* hexagonal CaCuP (space group P6<sub>3</sub>/mmc), -1% (0001) biaxial strain: optB88-vdW density of states within about 0.2 eV of the Fermi energy 0.166 states/eV per atom
* trigonal Cd<sub>2</sub>Mg<sub>2</sub>Se<sub>3</sub>Te (space group P3m1), +3.6% (0001) biaxial strain, out-of-plane dimension fixed: DFT (PBEsol) calculated bandgap 0.73 eV
* rhombohedral Co<sub>3</sub>GeIrSi<sub>3</sub> (space group R3), at 3 GPa: hybrid DFT (HSE06) calculated bandgap 0.17 eV
* alpha-cadmium sulfate: DFT (r2SCAN) calculated bandgap 4.00 eV
* tetragonal O<sub>6</sub>RuSr<sub>2</sub>Ti (space group P4/mmm), +1.5% [100] uniaxial strain: SevenNet-l3i5 (machine-learned potential) volume 12.4 Å³/atom
* InCu3O2 (space group Pmma), at 4 GPa: DFT (r2SCAN) volume 14.3 Å³/atom
* LaScO3 (space group P3m1): DFT (r2SCAN) formation energy -3.63 eV/atom
* orthorhombic ordered Ge<sub>0.5</sub>Si<sub>0.5</sub>O<sub>2</sub> (space group Cmmm): DFT (LDA) volume 8.4 Å³/atom
* hexagonal MoReS<sub>8</sub>W<sub>2</sub> (space group P-6m2), applied [1-100]–[0001] shear of +4.5%: PBE+D3(BJ) density of states within about 0.4 eV of the Fermi energy 0.255 states/eV per atom, ΔE vs. the undeformed cell 2.406 meV atom⁻¹, τ 0.890 GPa
* monoclinic La<sub>3</sub>O<sub>6</sub>Y (space group Pm): SevenNet-0 (machine-learned potential) volume 16.0 Å³/atom
* wurtzite zinc sulfide (space group P6<sub>3</sub>mc): PBE+D3 volume 19.5 Å³/atom [experiment: volume 19.81 Å³/atom (diffraction)]
* rhombohedral Mg<sub>3</sub>SeTe<sub>3</sub>Zn (space group R3m): DFT (PBE) formation energy -0.84 eV/atom
* GeSb<sub>2</sub>Se<sub>4</sub>, 2D form, +2% in-plane uniaxial strain perpendicular to the shortest lattice vector, other dimensions fixed: rev-vdW-DF2 average distance from each atom to its closest neighbor 2.785 Å, thickness t measured between outermost atomic centres 10.42 Å, minimum distance from Sb to its nearest neighbors 2.795 Å, longest center-to-vertex distance in the Sb coordination polyhedron 3.009 Å
* tetragonal FePdPt<sub>2</sub> (space group P4/mmm): EAM (force field) (remark: not the ground state) volume 13.9 Å³/atom
* monoclinic Cr<sub>3</sub>PdSi<sub>6</sub> (space group C2/m): DFT (PBE) formation energy -0.07 eV/atom
* orthorhombic ordered W<sub>0.5</sub>Mo<sub>1.5</sub>N (space group Imm2), +3% (001) biaxial strain: DFT (PBEsol) density of states within about 0.2 eV of the Fermi energy 0.642 states/eV per atom, ΔE vs. the undeformed cell 24.58 meV atom⁻¹, mean in-plane stress (negative in compression) 11.00 GPa
* cubic Co<sub>3</sub>LaMn<sub>4</sub>O<sub>12</sub> (space group Im-3): PBE+U volume 10.5 Å³/atom
* Fe (space group I4/mmm), +2.4% uniaxial strain along [001], other dimensions held: DFT (PBE) (remark: doubtful) ΔE vs. the undeformed cell 4.495 meV atom⁻¹
* monoclinic Co<sub>2</sub>LiO<sub>2</sub>S<sub>2</sub> (space group Cm), +2.4% (001) biaxial strain: DFT (PBEsol) cell parameter a 10.54 Å, b 6.206 Å, lattice parameter c 6.286 Å, mass per unit volume 4.395 g/cc, average distance from each atom to its closest neighbor 1.980 Å, minimum distance from S to its nearest neighbors 2.181 Å
* trigonal AlGa<sub>2</sub>P<sub>2</sub>Sb (space group P3m1): PET-OMat-S (machine-learned potential) shear modulus (VRH average) 36.74 GPa, E<sub>Hill</sub> 92.04 GPa, elastic stiffness c11 114.6 GPa, elastic stiffness c12 35.67 GPa, elastic stiffness c13 31.29 GPa, elastic stiffness c33 132.9 GPa
* half-Heusler MnNiSb (space group F-43m): revPBE density of states within about 0.2 eV of the Fermi energy 0.254 states/eV per atom, mean carrier speed at the Fermi energy 7.893 10⁵ m/s, spin polarisation near the Fermi level 93.14 %, largest local spin magnetic moment μ<sub>spin</sub> 3.670 Bohr magnetons [experiment: ordered moment 3.85 μB (half-Heusler, for Mn, spin moment only, XMCD sum rules)]
* tetragonal CrLa<sub>2</sub>O<sub>4</sub> (space group I4/mmm): AM05 density of states within about 0.2 eV of the Fermi energy 0.363 states/eV per atom, spin polarisation near the Fermi level -48.66 %, largest local spin magnetic moment μ<sub>spin</sub> 2.192 Bohr magnetons
* orthorhombic CrMnO<sub>4</sub> (space group Cmmm): DFT (LDA) total magnetic moment per atom 0.44 μB/atom [experiment: Mn0.5Cr0.5O2 (alloy, orthorhombically distorted rutile, CaCl2 type, Pnnm): saturation moment per atom 0.107 μB]
* PbCdSnTe4 (space group R3m): DFT (r2SCAN) density of states within about 0.2 eV of the Fermi energy 0.534 states/eV per atom